{"formula": "Pt2HgTe3", "sg": "P-3m1", "xc": "PBE", "remark": "doubtful: it includes the strain energy of another functional's geometry", "enthalpy of formation [eV per atom]": -0.36}
{"formula": "Mg8S5Se3", "sg": "P3m1", "xc": "vdW-DF-cx", "remark": "doubtful: it includes the strain energy of another functional's geometry", "enthalpy of formation [eV per atom]": -1.45}
{"formula": "M'-yttrium tantalate", "sg": "P2/c", "case": "initial structure: P2/c", "xc": "PBEsol", "enthalpy of formation [eV per atom]": -3.34, "measured": "formation enthalpy = -2067 kJ/mol (M' monoclinic, powder, 298 K, oxide melt solution calorimetry with literature oxide enthalpies)"}
{"formula": "AuMnP", "sg": "P-62m", "xc": "SCAN", "remark": "doubtful: it includes the strain energy of another functional's geometry", "enthalpy of formation [eV per atom]": -0.05}